crystal  space group  method  remark  result  experiment
Bi2RuO6  P42/mnm  r2SCAN  -  volume 14 Å^3/atom  -
α-V2O5  Pmmn  r²SCAN+rVV10  -  formation energy from the elements -2.5 eV per atom  formation enthalpy = -1551 kJ/mol (powder, 298 K, standard enthalpy quoted from the CRC Handbook)
La₄Sb₂Te  I4/mmm, #139  r²SCAN+rVV10, for the best-conducting or the mean polarisation  above a zero of ε1 at 1.37 eV that is too damped to count  lowest plasmon energy for the most conductive or the average polarisation 11.76 eV  -
LiNbO3-type SnZnO₃  R3c, #161  HSE06  -  formation energy from the elements -1.6 eV per atom  -